DFT results

Q: What does HSE give for YBiTe3 (R3m)?
A: The theoretical least direct gap is 1.30 eV.

Q: What does HSEsol give for PbGa2Te2Se2 (Cccm)?
A: The theoretical least direct gap is 1.92 eV, the density is 6.34 g/cm³ and the energy above competing phases is 28 meV/atom.

Q: What does HSE give for Pr3GaO6 (Cmc21) (remark: 4f levels left out)?
A: The theoretical least direct gap is 5.42 eV and the theoretical band gap with spin-orbit coupling is 5.25 eV.

Q: What does HSE give for Zr7O11N2 (P1)?
A: The theoretical least direct gap is 4.59 eV.

Q: What does HSE give for chalcopyrite ZnSiAs2?
A: The theoretical least direct gap is 1.77 eV and the theoretical band gap with spin-orbit coupling is 1.70 eV.
In experiments on it, the smallest direct gap is 2.13 eV (300 K, A transition, electroreflectance) and the band gap is 1.7 eV (chalcopyrite, 298 K).

Q: What does r²SCAN give for cubic spinel CdIn2O4?
A: The theoretical least direct gap is 1.64 eV.

Task: estimate the HSE result for RuIrSb4C6O6F26 (P1).
Answer: theoretical least direct gap 2.35 eV

Task: estimate the HSE result for NaCu3Se2 (C2/m).
Answer: theoretical least direct gap 0.83 eV

Q: What does HSE give for Cs2Mg3SnP4 (Cm)?
A: The theoretical least direct gap is 0.78 eV, the theoretical band gap with spin-orbit coupling is 0.78 eV, the density is 3.45 g/cm³ and the energy above competing phases is 15 meV/atom.

Task: estimate the HSE result for InAlN2 (P3m1).
Answer: theoretical least direct gap 2.09 eV and theoretical band gap with spin-orbit coupling 2.08 eV
Measurements on Al0.5In0.5N (alloy, wurtzite, P63mc) find an optical gap of 2.56 eV (film, sputtered on sapphire, degenerate n-type 10^20-10^21 cm-3, Burstein-Moss shifted).

Task: estimate the HSE result for Cs2Hg3Se4 (Ibam).
Answer: theoretical least direct gap 2.28 eV
Experiment gives it a band gap of 2.6 eV.

Task: estimate the HSE result for InAsTe3 (R3m).
Answer: theoretical least direct gap 1.42 eV and theoretical band gap with spin-orbit coupling 0.77 eV

Task: estimate the HSE result for Ba4LaAu7F32 (P1).
Answer: theoretical least direct gap 4.35 eV and theoretical band gap with spin-orbit coupling 4.15 eV

Task: estimate the HSE result for ZnGeO3 (C2/c).
Answer: theoretical least direct gap 4.03 eV

Task: estimate the r2SCANh result for BaCuTe2 (P21/c).
Answer: theoretical least direct gap 1.30 eV, density 6.21 g/cm³ and energy above competing phases 76 meV/atom

Q: What does HSE give for Ho3Cu3Sb4 (I-43d) (remark: 4f levels left out)?
A: The theoretical least direct gap is 0.70 eV and the theoretical band gap with spin-orbit coupling is 0.52 eV.

Task: estimate the HSE result for RaGe4O9 (P321).
Answer: theoretical least direct gap 5.00 eV

Q: What does HSE give for InSe (I4/mmm)?
A: The theoretical least direct gap is 1.40 eV and the theoretical band gap with spin-orbit coupling is 0.08 eV.
As measured, InSe (layered) has a smallest direct gap of 1.42 eV (optical) and a band gap of 1.29 eV (indirect).

Task: estimate the HSE result for NaCuHf2Se5 (Cmcm).
Answer: theoretical least direct gap 1.25 eV and theoretical band gap with spin-orbit coupling 1.11 eV

Q: What does HSE06+D3 give for CdInSbTe (Pmn21)?
A: The theoretical least direct gap is 1.04 eV and the density is 5.92 g/cm³.

Task: estimate the HSE result for BaGa2Te2Se2 (Cccm).
Answer: theoretical least direct gap 1.91 eV and theoretical band gap with spin-orbit coupling 1.68 eV

Q: What does r2SCAN+U+rVV10 give for Mn2CrSbO6 (R3)?
A: The theoretical least direct gap is 2.39 eV and the theoretical band gap with spin-orbit coupling is 2.16 eV.

Task: estimate the HSE result for Mg2ZnO3 (I4/mmm).
Answer: theoretical least direct gap 5.22 eV

Task: estimate the HSE06+D3 result for CdGa4Sb4Te (R3m).
Answer: theoretical least direct gap 0.94 eV, theoretical band gap with spin-orbit coupling 0.69 eV, density 5.82 g/cm³ and energy above competing phases 22 meV/atom
Measurements on CdGa4Sb4Te (alloy, F-43m) find a band gap of 0.8 eV (300 K, handbook value).